Simulation summary

hybrid DFT (HSE06) predicts that CaLaAsSe [#160] has a volume of 28.3 Å³ per atom.
PET-OMat-S (machine-learned potential) gives Ga3BNAs3 [Cm] a shear modulus (Hill average) of 44.51 GPa, a Young's modulus (Hill average) of 110.9 GPa, a Poisson's ratio (Hill average) of 0.246, a longitudinal speed of sound in a polycrystal of 5.032 km/s, a transverse speed of sound in a polycrystal of 2.919 km/s and an elastic Debye temperature of 366.4 K.
DFT (r2SCAN) gives a neutral Cl vacancy (V(Cl)) in CuIn2Se3Cl [#1] (35-atom simulation cell, with respect to the elemental phases) a defect formation energy of 2.94 eV.
DFT-PBEsol predicts that Fe3Si [Fm-3m] has an elastic constant C44 of 163.7 GPa, a largest spin moment on one atom of 2.485 μB, a Poisson's ratio (Hill average) of 0.289, a longitudinal speed of sound in a polycrystal of 6.989 km/s, a transverse speed of sound in a polycrystal of 3.810 km/s and an elastic Debye temperature of 576.6 K. Experiment gives it a C44 of 135 GPa (single crystal, 293 K, ultrasonic), an ordered moment of 1.35 μB (DO3 ordered, for Fe, polarized neutron diffraction) and a Debye temperature of 477 K.